DFT results

DFT-PBE run on ordered Hf₀.₅Ti₀.₅O₂ in I4̄m2, -2.4% isotropic strain within the (001) plane finished: calculated minimum direct energy gap = 2.716 eV
PBE+D3(BJ) run on NaSH in R3m finished: calculated minimum direct energy gap = 3.340 eV
HSE06@PBE run on W3S5Se, sheet, +1.5% uniaxial strain along a shortest lattice vector finished: calculated minimum direct energy gap = 2.244 eV
vdW-DF-cx run on 2H-WSe₂ in P6₃/mmc finished: calculated minimum direct energy gap = 1.570 eV [measured: smallest direct gap 1.78 eV (2H, single crystal, 117 K, A exciton series limit, n = 2 to 5, thickness above 200 nm, exciton absorption series)]
BLYP run on SrHfSi₃O₉ in P6̄c2 finished: calculated minimum direct energy gap = 4.928 eV
DFT (LDA) run on Y2InHf2N5 in R-3m finished: calculated minimum direct energy gap = 1.042 eV
DFT (LDA) run on cubic antiperovskite Li₃OBr finished: calculated minimum direct energy gap = 4.288 eV
PBE0@PBE run on Ba₂ZrPbO₆ in P4/mmm finished: calculated minimum direct energy gap = 2.968 eV
HSE03 run on Pb₃ZnS₂Se₂ in Cm finished: calculated minimum direct energy gap = 1.848 eV
PBE0 run on HfSiC₂ in P3m1 finished: calculated minimum direct energy gap = 2.351 eV
DFT (r2SCAN) run on ordered Ga₀.₅Al₀.₅As in R3m, lattice parameters set to GaAlP₂ values finished: calculated minimum direct energy gap = 2.000 eV
HSE06@PBE run on CdGeSi₂O₇ in C2, lattice parameters set to CdSnSi₂O₇ values finished: calculated minimum direct energy gap = 3.888 eV
HSE06@PBE run on ordered W₀.₅Mo₀.₅O₂ in Cm, pressure: 3 GPa finished: calculated minimum direct energy gap = 2.108 eV
GW (G0W0 from PBE) run on IF₃ in Cmc2₁ finished: calculated minimum direct energy gap = 4.877 eV
DFT-PBE run on ScNbO₄ in Cmmm, +3.6% shear, axes [100] and [001] finished: calculated minimum direct energy gap = 2.145 eV [measured: unstrained ScNbO4 (monoclinic wolframite-type, P2/c): band gap 4.8 eV (powder, UV-vis diffuse reflectance)]
hybrid DFT (HSE06) run on Zn2PCl in P3m1, +0.75% biaxial strain in the (0001) plane finished: calculated minimum direct energy gap = 0.460 eV